Calculated properties

| Crystal | Space group | Case | expt. | Method | Remark | Result |
|---|---|---|---|---|---|---|
| rutile TiO2 | - | -1.5% biaxial strain in the (110) plane | unstrained TiO2 (P42/mnm): volume 10.39 Å³/atom (300 K, diffraction) | GFN1-xTB (tight binding) | - | volume 9.1 Å³/atom |
| InBP2 | R3m | -2.4% biaxial strain in the (0001) plane | - | PET-MAD-S 1.6 (machine-learned potential) | - | energy relative to the unstrained cell 9.990 meV/atom; mean in-plane stress, positive in tension -3.597 GPa |
| cubic perovskite SrRuO3 | - | - | SrRuO3 (Pnma): volume 12.08 Å³/atom (diffraction) | PBEsol | - | volume 12.0 Å³/atom |
| ordered Al0.5Ga0.5N | P4/mmm | - | - | PBEsol | - | bulk modulus 249 GPa |
| Ge2ZrTiO8 | P2 | -0.75% biaxial strain in the (001) plane | - | rigid-ion Morse (force field) | - | volume 11.5 Å³/atom |
| SnGeBi4Te8 | C2/m | -1.5% biaxial strain in the (001) plane | - | PBE | - | volume 32.3 Å³/atom |
| Sc2InGa3N6 | Pm | -1% biaxial strain in the (001) plane | - | PBEsol | - | longest distance from Ga to its first shell of neighbours 2.188 Å; strain normal to the (001) plane 0.477 % |
| CdHgSeTe | R3m | - | - | PET-MAD-S 1.6 (machine-learned potential) | - | lowest optical phonon at the zone centre (negative if imaginary) 24.97 cm⁻¹ |
| Zn2SiO4 phase II | - | -1% biaxial strain in the (001) plane | - | PBE | - | strain normal to the (001) plane 1.349 % |
| ScGaAlN3 | I4mm | -3% biaxial strain in the (001) plane, other dimensions held | - | LDA | doubtful | mean electron effective mass 0.17 m_e |
| SrFe2Al9 | P6/mmm | - | - | PBE | - | formation energy -0.31 eV/atom |
| YTl3 | Pm-3m | on the lattice of YIn3 | - | WC | - | density of states within about 0.2 eV of the Fermi level 0.422 states/eV per atom |
| Y6ScAlN8 | C2/m | - | - | PBEsol | - | lowest optical phonon at the zone centre (negative if imaginary) -38.17 cm⁻¹ |
| HfSnO4 | Cmmm | - | - | TASK | - | hole mass (harmonic mean over directions) 1.777 m_e |
| ordered Ga0.75Al0.25N | Cm | +3% uniaxial strain along [001] | Ga0.75Al0.25N (alloy, P63mc): band gap 3.95 eV (film, 106 nm, 300 K, spectroscopic ellipsometry) | PBEsol | - | theoretical smallest direct gap 2.203 eV |
| Sn3N4 | P31c | - | - | PET-MAD-S 1.6+D3(BJ) (machine-learned potential) | - | formation energy 0.15 eV/atom |